Computed values

[HSE06+D3(BJ)] Bi3SbSeTe5 [R3m], As substituting for Se, 1 in 4: computed max. energy gap near E_F = 0.438 eV, computed energy separation between the highest filled and lowest empty states = 0.000 eV
[HSE06] Sc3PdAg3O8 (scandium palladium silver oxide) [C2/m], mercury substituting for silver (site 2 of 2), site fraction 1/6: computed max. energy gap near E_F = 1.024 eV, computed energy separation between the highest filled and lowest empty states = 0.000 eV, net μ_spin per cell = 1 μB, highest spin moment of any atom = 0.353 μB
[HISS] NiNaAsO4 [R-3], tin substituting for arsenic, site fraction 1/6: computed max. energy gap near E_F = 2.575 eV, computed energy separation between the highest filled and lowest empty states = 2.575 eV, net μ_spin per cell = 11 μB, highest spin moment of any atom = 1.770 μB
[HISS] Ba2ZrPdO6 (barium zirconium palladium oxide) [Fm-3m], titanium substituting for zirconium, site fraction 1/4: computed max. energy gap near E_F = 3.033 eV, computed energy separation between the highest filled and lowest empty states = 3.033 eV
[HSEsol] Cu2MgSiS3Se [Cm], oxygen substituting for sulfur (site 1 of 2), site fraction 1/15: computed max. energy gap near E_F = 2.711 eV, computed energy separation between the highest filled and lowest empty states = 2.711 eV
[HSEsol] CuGaO2 [Pna21], Al substituting for Ga, 25% Al (remark: doubtful: the cells may differ in a second way, such as a distortion that only some of them made, so their differences needn't come from the stated change): computed max. energy gap near E_F = 1.181 eV, computed energy separation between the highest filled and lowest empty states = 1.181 eV; vs measured: CuGaO2 (Pna21): optical gap 1.47 eV (at an unstated temperature, by diffuse reflectance, on a powder)
[DD-r2SCANH] Mg3BN3 [P4/mmm]: computed max. energy gap near E_F = 1.958 eV, computed energy separation between the highest filled and lowest empty states = 1.958 eV
[TM] indium sulphide [P1], antimony substituting for sulfur (site 2 of 3), site fraction 1/21: computed max. energy gap near E_F = 0.414 eV, computed energy separation between the highest filled and lowest empty states = 0.189 eV; vs measured: undoped In2S3 (I41/amd): band gap 2.1 eV
[r2SCANh] GaAlO3 (gallium aluminum oxide) [Cm], mercury substituting for gallium (site 2 of 3), site fraction 1/9: computed max. energy gap near E_F = 2.396 eV, computed energy separation between the highest filled and lowest empty states = 1.294 eV, net μ_spin per cell = 1 μB, highest spin moment of any atom = 0.246 μB; vs measured: GaAlO3 (alloy, R-3c): band gap 6.45 eV (film, XPS energy-loss onset)
[B3LYP] tellurium(IV) iodide [P-1], neutral missing iodine atom (site 4 of 4), 30-atom supercell (remark: doubtful): computed max. energy gap near E_F = 1.347 eV, computed energy separation between the highest filled and lowest empty states = 1.347 eV
[DD-RSH-CAM] Al2InAsSb2 [Imm2], gallium substituting for aluminum, site fraction 1/18: computed max. energy gap near E_F = 1.398 eV, computed energy separation between the highest filled and lowest empty states = 1.398 eV
[RS-DDH] PdRb2Cl4F2 [C2/m], copper substituting for palladium, site fraction 1/4 (remark: doubtful): computed max. energy gap near E_F = 1.818 eV
[DD-r2SCANH] YScTa2O8 [C2], N substituting for O (site 4 of 4), 1 in 16 (remark: doubtful): computed max. energy gap near E_F = 3.112 eV
[HSE06] K2NaInBr4 [P2/m], neutral K vacancy (site 2 of 2), 32-atom cell: computed max. energy gap near E_F = 3.374 eV, computed energy separation between the highest filled and lowest empty states = 0.000 eV, net μ_spin per cell = 1 μB, highest spin moment of any atom = 0.098 μB
[DD-r2SCANH] ordered Hg0.5Zn0.5S0.5Se0.5 [Pm], neutral missing sulfur atom (next to 3 Hg and 1 Zn), 32-atom supercell: computed max. energy gap near E_F = 1.913 eV, computed energy separation between the highest filled and lowest empty states = 1.913 eV
[HSE06] TlTaF6 (thallium tantalum fluoride) [R-3], cadmium substituting for thallium, site fraction 1/4: computed max. energy gap near E_F = 3.125 eV, computed energy separation between the highest filled and lowest empty states = 1.176 eV, net μ_spin per cell = 1 μB, highest spin moment of any atom = 0.440 μB